Calculations on Mg₂Zn₄Se₃Te₃ in P3m1 (using the Cd₂Zn₄Se₃Te₃ cell parameters) with HSE yield a calculated min. direct gap of 1.549 eV. With PBE0, we obtain for SrCaNI in P3̄m1 a calculated min. direct gap of 3.879 eV. Calculations on Cs3TaS2Se2 in Fmm2 with MN12-SX yield a calculated min. direct gap of 3.093 eV. Calculations on MgCu2SiSe4 in Pmn21 (+2.4% uniaxial strain along [010]) with GGA-PBEsol yield a calculated min. direct gap of 0.808 eV. With HLE16, we obtain for CdZnS2 in P3m1 (+2% biaxial strain in the (0001) plane) a calculated min. direct gap of 2.881 eV. With HSE, we obtain for B3 AlAs (+1.5% [001]/[110] shear strain) a calculated min. direct gap of 2.809 eV. As measured, unstrained AlAs (F-43m) has a smallest direct gap of 3.02 eV (at room temperature). With ωB97X, we obtain for Sr₃STe₂ in P3̄m1 a calculated min. direct gap of 7.705 eV. Calculations on orthorhombic BaSi₂ in Pnma (-3% strain along the [010] axis, no transverse cell relaxation) with CAM-B3LYP yield a calculated min. direct gap of 4.249 eV. In experiments on BaSi2 (Pnma), the smallest direct gap is 1.39 eV (film, 500 nm, 295 K, direct absorption edge from photocurrent spectrum). With DSH, we obtain for LaY3O6 in R3 a calculated min. direct gap of 7.238 eV. Calculations on Sr₂CaGaN₃ in P4/mmm with HSE yield a calculated min. direct gap of 0.390 eV. Calculations on MgBi4O8 in P-1 with LDA yield a calculated min. direct gap of 0.600 eV. With HSE, we obtain for Na₂SrAsF in P4/mmm a calculated min. direct gap of 1.325 eV. With vdW-DF-C09, we obtain for Ca₂ZnO₂ClBr in I4mm (using the Sr₂ZnO₂ClBr cell parameters) a calculated min. direct gap of 3.401 eV. Calculations on SnCl3 in R-3 with rVV10 yield a calculated min. direct gap of 2.252 eV. Calculations on CdZn₃Se₄ in P4̄m2 (under biaxial strain of +1.5% in the (110) plane) with HSE yield a calculated min. direct gap of 1.888 eV, an E(ε) − E(0) of 2.343 meV/atom and a ⟨σ_∥⟩ (tension positive) of 1.008 GPa. In the lab, CdZn3Se4 (alloy, F-43m) shows a band gap of 2.46 eV (film, 15 K, photoluminescence). With HSE, we obtain for NaAsS₂ in Pm (using the NaSbS₂ cell parameters) a calculated min. direct gap of 0.960 eV. Experimentally, unstrained NaAsS2 (P21/c) has a band gap of 2.23 eV.